Task: estimate the optB86b-vdW result for B2 IrAl (space group Pm-3m) (-1.5% biaxial strain in the (001) plane, other dimensions held).
Answer: theoretical band gap 0.00 eV

Q: What does DFT-PBE give for hcp Cd (+4.5% shear strain between [0001] and [11-20])?
A: The theoretical band gap is 0.00 eV.
When unstrained Cd (P63/mmc) is measured, the band gap is 0 eV (a metal, no gap).

Q: What does HSE06@PBE give for Cs2GeH6 (space group Fm-3m)?
A: The theoretical band gap is 2.49 eV.

Task: estimate the DFT-PBEsol result for NaNbO2 (space group P63/mmc).
Answer: theoretical band gap 1.36 eV

Task: estimate the DFT-r2SCAN result for Ge2Ni2Sr (space group I4/mmm).
Answer: theoretical band gap 0.00 eV
In the lab, Ge2Ni2Sr (I4/mmm) shows a band gap of 0 eV (ThCr2Si2 type, a metal, no gap).

Task: estimate the GW (G0W0 from PBEsol) result for wurtzite AlN (space group P63mc).
Answer: theoretical band gap 5.76 eV
When AlN (P63mc) is measured, the band gap is 6.2 eV (2H, direct).

Q: What does DFT-PBEsol give for Al2As3In (space group P3m1) (on the lattice of GaAl2As3)?
A: The theoretical band gap is 0.88 eV.

Task: estimate the GW (G0W0 from PBE) result for rock-salt BrNa (space group Fm-3m) (-1% biaxial strain in the (110) plane).
Answer: theoretical band gap 6.62 eV
In experiments on unstrained BrNa (Fm-3m), the band gap is 7.1 eV.

Task: estimate the LDA (VWN) result for ScAlN2 (space group R-3m).
Answer: theoretical band gap 0.65 eV

Q: What does DFT-PBEsol give for As3GaIn2 (space group P-3m1)?
A: The theoretical band gap is 0.00 eV.

Q: What does HSE06@PBE give for antifluorite K2Te?
A: The theoretical band gap is 2.94 eV.

Task: estimate the HSE03 result for cubic CdTe.
Answer: theoretical band gap 1.28 eV
In experiments on it, the band gap is 1.5 eV (sphalerite, at Γ).

Task: estimate the DFT-HSE06 result for BeZnS2 (space group P-4m2) (-1.2% uniaxial strain along [001]).
Answer: theoretical band gap 4.12 eV

Task: estimate the DFT-HSE06 result for half-Heusler NiSbY.
Answer: theoretical band gap 0.48 eV

Q: What does WC give for As2CaZn2 (space group P-3m1) (at 4 GPa)?
A: The theoretical band gap is 0.53 eV.

Q: What does DFT-PBE give for LiS2Sc (space group R-3m) (+0.75% uniaxial strain along [1-100])?
A: The theoretical band gap is 1.43 eV.

Q: What does DFT (LDA) give for B3GaP4 (space group P-43m)?
A: The theoretical band gap is 0.33 eV.

Task: estimate the DFT-PBEsol result for InN2Ta (space group P3m1).
Answer: theoretical band gap 0.26 eV

Q: What does DFT-PBEsol give for AlIn2N3 (space group P-3m1) (+2.4% uniaxial strain along [0001], other dimensions held)?
A: The theoretical band gap is 0.85 eV.

Task: estimate the DFT-PBEsol result for ordered Hf0.5Zr0.5C (space group P-6m2).
Answer: theoretical band gap 0.00 eV

Q: What does HSE06@PBE give for cubic perovskite CsF3Hg (at 5 GPa)?
A: The theoretical band gap is 2.57 eV.

Task: estimate the PBEsol+D3 result for MgCdS2 (space group P-4m2) (+1% biaxial strain in the (001) plane).
Answer: theoretical band gap 2.10 eV

Task: estimate the DFT-PBEsol result for zinc-blende SZn (+1.5% uniaxial strain along [001]).
Answer: theoretical band gap 2.04 eV
When unstrained SZn (zincblende, F-43m) is measured, the band gap is 3.7 eV (300 K).

Task: estimate the HSE06@PBE result for half-Heusler GeHfPt.
Answer: theoretical band gap 1.39 eV

Task: estimate the GW (G0W0 from PBE) result for 2H-CSi (+3% biaxial strain in the (0001) plane).
Answer: theoretical band gap 3.20 eV
In experiments on unstrained CSi (2H, P63mc), the band gap is 3.33 eV.

Task: estimate the DFT-PBEsol result for Al2As3B (space group P3m1).
Answer: theoretical band gap 0.38 eV

Task: estimate the DFT-HSE06 result for Al2AsBP2 (space group I-4m2).
Answer: theoretical band gap 1.47 eV

Task: estimate the DFT-PBE result for rock-salt RbH (space group Fm-3m).
Answer: theoretical band gap 2.92 eV
In the lab, RbH (Fm-3m) shows a band gap of 4.91 eV (powder, optical transmission).

Task: estimate the B3LYP result for Al3GaN4 (space group P-4m2).
Answer: theoretical band gap 5.15 eV
Experiment gives Al0.75Ga0.25N (alloy, wurtzite, P63mc) a band gap of 5.25 eV (film, 300 K, deep-UV photoluminescence).

Q: What does DFT (LDA) give for antifluorite Na2Se (-1% biaxial strain in the (110) plane)?
A: The theoretical band gap is 2.13 eV.

Q: What does PBE0@PBE give for Li2ICl (space group P4/mmm)?
A: The theoretical band gap is 6.26 eV.

Q: What does DFT-PBEsol give for CaMg2N2 (space group P-3m1) (-2.4% biaxial strain in the (0001) plane)?
A: The theoretical band gap is 2.25 eV.
Measurements on unstrained CaMg2N2 (P-3m1) find a band gap of 3.25 eV (powder, optical reflectance).